Calculated properties

a (100)-oriented In3P2Sb surface (I-4m2, No. 119) (d_slab = 8.6 Å) was studied in hybrid DFT (HSE06), where its calculated smallest direct gap equals 1.390 eV.
Within PBE0, a (110)-oriented ordered Ge0.5Si0.5O2 surface (I41md, No. 109) (d_slab = 6.5 Å) is found to have a calculated smallest direct gap of 5.607 eV.
Within hybrid DFT (HSE06), a (100)-oriented BiCuSeO surface (P4/nmm, No. 129) (d_slab = 7.8 Å) is found to have a calculated smallest direct gap of 1.284 eV.
A sheet of CdPbO2 (P4mm, No. 99) (4-layer slab) was studied in PBE0@PBE, where its calculated smallest direct gap equals 3.611 eV.
The (11-20) surface of Mg2Sn2As3 (R3m) (8.1 Å film) was studied in DFT (PBE), where its calculated smallest direct gap equals 0.455 eV.
The (11-20) surface of MgZnSSe (R3m) (10.0 Å film) was studied in PBE+D3(BJ), where its calculated smallest direct gap equals 2.587 eV.
Within HSE06@PBE, a (010)-oriented beta-TaNO surface (d_slab = 5.1 Å) is found to have a calculated smallest direct gap of 1.806 eV. In the lab, bulk TaNO (P21/c) shows a smallest direct gap of 2.67 eV (powder, optical).
A sheet of rhombohedral GeSe (1-layer) was studied in optB88-vdW, where its calculated smallest direct gap equals 2.649 eV. When GeSe (Pnma) is measured, the smallest direct gap is 1.52 eV (nanostructure, 4 layers, diffuse reflectance).
Within hybrid DFT (HSE06), Al5PAs3Sb (R3m) is found to have a calculated smallest direct gap of 1.502 eV.
The (110) surface of zinc-blende SiGe (F-43m) (3.9 Å film, hydrogen-capped) was studied in DFT (r2SCAN), where its calculated smallest direct gap equals 2.436 eV.
The (11-20) surface of PbSnSeTe (R3m) (8.8 Å film) was studied in HSEsol, where its calculated smallest direct gap equals 1.209 eV.
ordered KCl0.5Br0.5 (R-3m, No. 166) was studied in hybrid DFT (HSE06), where its calculated smallest direct gap equals 5.692 eV.